{"compound": "wurtzite boron phosphide", "method": "GFN1-xTB (tight binding)", "atomic volume [A^3/atom]": 12.0, "measured": "BP (F-43m): volume 11.68 Å³/atom (diffraction)"}